Calculated properties

BaCa₂P₂ (No. 164) was studied in HSE06, where its calculated minimum vertical gap between the valence and conduction bands equals 2.25 eV.
When TlSe (I4/mcm) is measured, the smallest direct gap is 0.99 eV (in the basal plane, polarised optical measurement) and the density is 8.2 g/cm³ (tetragonal). tetragonal thallium monoselenide was studied in HSEsol, where its calculated minimum vertical gap between the valence and conduction bands equals 0.96 eV, its mass per unit volume equals 8.50 g/cm^3 and its E_hull (compound itself excluded from the hull) equals -29 meV atom⁻¹.